DFT results

Within EAM (force field), CoAg intermetallic in Pmma is found to have an energy difference ΔE with respect to the P$\bar{6}$m2 ordered configuration of -20.41 meV per atom.

B2 PdCu was studied in WC, where its bulk modulus B equals 171 GPa.

CuCo2BiO4 in C2/m was studied in PBEsol, where its formation energy equals -0.89 eV/atom.

MoSeS in P-3m1 (+1.6% biaxial strain in the (0001) plane, other dimensions held) was studied in GFN1-xTB (tight binding) (remark: doubtful: it relaxed to a cell whose proportions differ from the given one's by over 8%), where its directional harmonic mean hole mass ⟨1/m$_{h}$*⟩⁻¹ equals 1.336 mₑ, its strain-induced change in total energy equals 5.126 meV per atom and its mean in-plane normal stress in the tension-positive convention equals 2.613 GPa.

cobalt digermanide in Cmce was studied in LDA (remark: doubtful: it includes the strain energy of another functional's geometry), where its formation energy equals -0.27 eV/atom.

α-tantalum hemicarbide in P$\bar{3}$m1 (-2% isotropic strain within the (0001) plane) was studied in PBE, where its DOS within ~0.2 eV of E$_{F}$ equals 0.225 states/eV per atom, its strain-induced change in total energy equals 20.00 meV per atom and its mean in-plane normal stress in the tension-positive convention equals -11.88 GPa.

NaAgS (sodium silver sulfide) in I4/mmm was studied in PBE, where its elastic tensor component C$_{13}$ equals 10.38 GPa, its elastic tensor component C$_{33}$ equals 47.01 GPa, its elastic tensor component C$_{44}$ equals 1.22 GPa and its isotropic Poisson ratio (VRH) equals 0.393.

TiMoN2 in P-3m1 was studied in PBEsol+SOC, where its DOS within ~0.2 eV of E$_{F}$ equals 0.270 states/eV per atom and its average Fermi velocity equals 3.626 10⁵ m/s.

Within PBEsol, GeSiS4 in I-4 (+2% biaxial strain in the (001) plane, other dimensions held) is found to have a calculated direct band gap of 2.567 eV.

MgCdZn2S4 in P3m1 (+0.75% uniaxial strain along [11-20]) was studied in PBE+D3(BJ), where its calculated direct band gap equals 1.801 eV.

Within PBE, Fe5TiO8 in R-3m (remark: not the ground state) is found to have a highest spin magnetic moment among all atomic sites of 3.806 Bohr magnetons.

hcp Ru in P63/mmc (+2% biaxial strain in the (0001) plane) was studied in PBEsol (remark: without LO-TO splitting), where its highest optical phonon frequency at Γ equals 272 cm-1.

Within r²SCAN, HfZr$_{2}$N$_{3}$ (hafnium zirconium nitride) in P$\bar{3}$m1 is found to have a DOS within ~0.2 eV of E$_{F}$ of 0.292 states/eV per atom.

Within GFN1-xTB (tight binding), zinc blende aluminum arsenide in F$\bar{4}$3m (+2.25% isotropic strain within the (001) plane) is found to have a V/N of 22.0 Å3/atom. Measurements on unstrained AlAs (F-43m) find a volume of 22.67 Å³/atom (diffraction).

Within PBEsol, GeSb in Fm-3m is found to have an average Fermi velocity of 14.30 10⁵ m/s, a shear modulus (VRH average) of 36.93 GPa, a polycrystalline Young's modulus (Hill) of 94.37 GPa, an elastic tensor component C$_{11}$ of 175.8 GPa, an elastic tensor component C$_{12}$ of 18.19 GPa and an elastic tensor component C$_{44}$ of 21.01 GPa.

Within PBEsol, GeSn$_{2}$C$_{3}$ in C2/m is found to have a V/N of 14.8 Å3/atom.

Within PBE, AgPdAl$_{2}$ intermetallic in Fm$\bar{3}$m is found to have a V/N of 15.4 Å3/atom.

Within HSE03, YInGa$_{2}$O$_{6}$ (yttrium indium gallium oxide) in R3 is found to have a calculated direct band gap of 3.699 eV.

AgCo2Ni in Pmm2 was studied in vdW-DF-C09, where its DOS within ~0.2 eV of E$_{F}$ equals 1.190 states/eV per atom, its average Fermi velocity equals 2.304 10⁵ m/s, its spin polarization ratio near the Fermi energy equals -71.95 % and its highest spin magnetic moment among all atomic sites equals 1.657 Bohr magnetons.

Within PBEsol, Pb$_{6}$ZnTe$_{7}$ (lead zinc telluride) in R$\bar{3}$m (remark: doubtful: the gap is so narrow that the bands may be inverted) is found to have a directional harmonic mean hole mass ⟨1/m$_{h}$*⟩⁻¹ of 0.120 mₑ.

NbTi3Si2Ge2 in Pm (+1.5% biaxial strain in the (001) plane) was studied in PBE, where its a equals 4.648 Å, its b equals 3.692 Å, its c-axis length equals 7.453 Å, its crystallographic density D$_{x}$ equals 5.687 g/cc, its mean nearest-neighbour distance equals 2.597 Å and its shortest Ge–neighbor distance in the first coordination shell equals 2.634 Å.

Heusler Ni$_{2}$MnSn in Fm$\bar{3}$m was studied in RPBE, where its magnetic moment equals 1.03 Bohr magnetons per atom. Experimentally, Ni2MnSn (Fm-3m) has a saturation moment per atom of 1.02 μB.

Within PBEsol, indium oxide in Pbcn (under uniaxial strain of -3.6% in the [001] direction, other dimensions fixed) is found to have an effective mass of electrons of 0.15 mₑ. Experimentally, unstrained In2O3 (Ia-3) has an electron mass of 0.3 m_e (density-of-states).

Within r²SCAN, SiGa in Pm$\bar{3}$m (remark: doubtful: it includes the strain energy of another functional's geometry) is found to have a relative energy E$_{rel}$ (reference: I$\bar{4}$m2 structure) of 170.4 meV per atom.